Within PBEsol+D3(BJ), AgBiF4 (space group P4/mmm) is found to have a volume per atom of 14.7 Å3/atom.

Within HSE12s, a neutral Si vacancy (next to 2 Hf, 2 Si and 5 Ti) in HfTi3Si4 (space group Pmc21) (32-atom cell) is found to have a mean density of states in a window of roughly ±0.4 eV centred on E_F of 0.413 states/eV per atom.

Within HSE06 hybrid DFT, Sr2Au2Ge3 (space group Cmcm) is found to have a computed electronic band gap of 0.00 eV.

Within MS-B86bl, a (110) slab of quaternary Heusler CoMnRhSn (space group F-43m, cubic) (thickness t = 8.6 Å) is found to have a net magnetization of 1.31 μ_B/atom.

H5K3Pt (space group P4/mbm, tetragonal) was studied in r2SCAN meta-GGA, where its a-axis lattice constant equals 7.348 Å and its c equals 5.718 Å.

Within BEEF-vdW, a (10-10) slab of Al3Pd2RhZr3 (space group P-62m, hexagonal) (thickness t = 6.2 Å) (remark: doubtful: it includes the strain energy of another functional's geometry) is found to have a surface energy of 1.94 J/m^2.

Within r²SCAN+D3(BJ)-ATM, the (110) surface of Bi3InSe6 (space group Cmc21) (8.9 Å film) is found to have an ionization potential (IP) of 5.72 eV.

A neutral Ca antisite on the Ba site (Ca_Ba) in BaCa2PtSr (space group P4/mmm, tetragonal) (30-atom supercell) was studied in r2SCAN meta-GGA, where its mean density of states in a window of roughly ±0.4 eV centred on E_F equals 0.735 states/eV per atom.

Within rVV10, Te incorporated on the O sublattice (Te_O) in hexagonal HgO (site fraction 1/12) is found to have a computed largest E_g near the Fermi energy of 0.731 eV and a computed HOMO-LUMO gap of 0.731 eV. In the lab, undoped HgO (montroydite, Pnma) shows a band gap of 1.9 eV.

Within DFT (PBEsol), a (110) slab of CoY2Zn (space group P4/mmm, tetragonal) (thickness t = 7.2 Å) is found to have a vacuum work function of 3.39 eV.

Within r2SCAN meta-GGA, a (100) slab of rammelsbergite (As2Ni) (space group Pnnm, orthorhombic) (thickness t = 4.7 Å) is found to have a mean density of states in a window of roughly ±0.2 eV centred on E_F of 0.603 states/eV per atom.

Within PET-MAD-S 1.6 (machine-learned potential), C incorporated on the S sublattice (C_S) in BS3Te4Y8 (space group R-3m, rhombohedral) (site fraction 1/6) is found to have a substitutional energy of 3.09 eV.

Within vdW-DF3-opt2, CuGeRh2 (space group Fm-3m, cubic) is found to have a mean density of states in a window of roughly ±0.4 eV centred on E_F of 0.449 states/eV per atom.

Zn incorporated on the In sublattice (Zn_In) in Cd3InO6Sc (space group R3m, rhombohedral) (site fraction 1/4) was studied in WC (remark: doubtful: a missing or small moment may come from starting with too little spin, or none), where its total magnetization of the cell equals 0.000 Bohr magnetons and its largest atomic spin magnetic moment equals 0.000 Bohr magnetons.

CoLa2NiO5 (space group P-1, triclinic) was studied in HISS, where its net magnetization equals 0.33 μ_B/atom.

Within HSE06 hybrid DFT, a neutral vacancy on the Zr sublattice (V_Zr) in InNiRhZr (space group F-43m, cubic) (32-atom supercell) is found to have a mean density of states in a window of roughly ±0.4 eV centred on E_F of 0.604 states/eV per atom.

Within r2SCAN meta-GGA, Y4AuCu2Zn (space group R-3m) is found to have a mean density of states in a window of roughly ±0.4 eV centred on E_F of 0.640 states/eV per atom.

The (010) surface of Ca2CuGe2 (space group C2/m) (8.6 Å film) was studied in r2SCAN meta-GGA, where its vacuum work function equals 3.29 eV.

Within r2SCAN meta-GGA, Cu2S3SiTeZn (space group Cc, monoclinic) (remark: doubtful: it includes the strain energy of another functional's geometry) is found to have a ΔH_f of -0.50 eV/atom.

A neutral vacancy on the O sublattice (V_O) (5-fold site) in Ba2CaCu2O6Zn (space group P4/mmm, tetragonal) (48-atom cell, μ_i = μ_i(pure element)) was studied in DFT (PBEsol), where its formation energy equals 3.51 eV.

Within DFT (PBEsol), wolframite-type MgMoO4 is found to have a computed electronic band gap of 2.53 eV. In experiments on MgMoO4 (C2/m), the optical gap is 4.97 eV (the energy at which the edge's Urbach tails converge, from 100 to 500 K, by optical absorption, on a single crystal).

Sb incorporated on the Se sublattice (Sb_Se) (site 4 of 4) in S2Se4Zr3 (space group P3m1, trigonal) (site fraction 1/16) was studied in rVV10, where its substitutional energy equals 2.30 eV.

Within HSE06 hybrid DFT, SeTi2 (space group C2/m, monoclinic) (remark: doubtful: it includes the strain energy of another functional's geometry) is found to have a ΔH_f of -0.89 eV/atom.

AlAu2LaZn (space group I-4m2, tetragonal) was studied in HSE06 hybrid DFT, where its mean density of states in a window of roughly ±0.2 eV centred on E_F equals 0.566 states/eV per atom.